With PET-OMat-S (machine-learned potential), we obtain for ThPtPb (P-62m) (remark: without LO-TO splitting) a highest optical phonon frequency at Γ of 129 1/cm.
Calculations on InGaAsSb (Pmm2) with PET-OMAD-S (machine-learned potential) (remark: without LO-TO splitting) yield a highest optical phonon frequency at Γ of 219 1/cm.
With SevenNet-l3i5 (machine-learned potential), we obtain for Ga6AlP3As4 (R3m) (remark: without LO-TO splitting) a highest optical phonon frequency at Γ of 351 1/cm.
With DFT-PBE, we obtain for Cd₂HgS₂Se (#156) ((0001) plane strained biaxially by +1.6%, remaining dimensions unchanged) (remark: without LO-TO splitting) a highest optical phonon frequency at Γ of 258 1/cm.
Calculations on ordered Cd₀.₅Zn₀.₅Te (#160) with bond-order (force field) (remark: without LO-TO splitting) yield a highest optical phonon frequency at Γ of 226 1/cm.
Calculations on zinc blende indium phosphide (#216) ((001) biaxial strain, ε = -1%) with PBEsol+D3(BJ) (remark: without LO-TO splitting) yield a highest optical phonon frequency at Γ of 317 1/cm. When InP (F-43m) is measured, the highest zone-centre phonon is 304 cm⁻¹ (at room temperature, by Raman scattering, on a single crystal).
Calculations on zinc blende boron phosphide (#216) with PBE+D3(BJ) (remark: without LO-TO splitting) yield a highest optical phonon frequency at Γ of 835 1/cm. As measured, it has a highest zone-centre phonon of 794 cm⁻¹ (zinc blende, 300 K, Raman scattering).
Calculations on iron cobalt boride (FeCoB₂) (#119) with PET-OMat-S (machine-learned potential) (remark: without LO-TO splitting) yield a highest optical phonon frequency at Γ of 732 1/cm.
Calculations on CdBeSSe (#8) with PET-OMat-S (machine-learned potential) (remark: without LO-TO splitting) yield a highest optical phonon frequency at Γ of 583 1/cm.
With DFT-PBEsol, we obtain for BaPbSn2O6 (P4/mmm) (remark: without LO-TO splitting) a highest optical phonon frequency at Γ of 717 1/cm.
Calculations on rhombohedral Bi2Se3 (R-3m) (+3% biaxial strain in the (0001) plane) with PBE+D3(BJ) (remark: without LO-TO splitting) yield a highest optical phonon frequency at Γ of 168 1/cm. Measurements on unstrained Bi2Se3 (R-3m) find a highest zone-centre phonon of 172.5 cm⁻¹ (Raman).
Calculations on Si₅C₃ (#215) with DFT-PBE (remark: without LO-TO splitting) yield a highest optical phonon frequency at Γ of 661 1/cm.
Calculations on rutile germanium dioxide (#136) with DFT-PBE (remark: doubtful; without LO-TO splitting) yield a highest optical phonon frequency at Γ of 786 1/cm. When it is measured, the highest zone-centre phonon is 873 cm⁻¹ (rutile-type, 300 K, micro-Raman spectroscopy).
With PET-MAD-S 1.6 (machine-learned potential), we obtain for Al3NP2 (P3m1) (remark: without LO-TO splitting) a highest optical phonon frequency at Γ of 691 1/cm.
With DFT-PBEsol, we obtain for h-BN-type magnesium oxide (remark: without LO-TO splitting) a highest optical phonon frequency at Γ of 532 1/cm. In the lab, MgO (rocksalt, Fm-3m) shows a highest zone-centre phonon of 401 cm⁻¹ (powder, IR absorption).
With DFT-r2SCAN, we obtain for zirconia (ZrO₂) (#137) (remark: without LO-TO splitting) a highest optical phonon frequency at Γ of 647 1/cm. Experimentally, it has a highest zone-centre phonon of 648 cm⁻¹ (tetragonal, powder, Raman spectroscopy).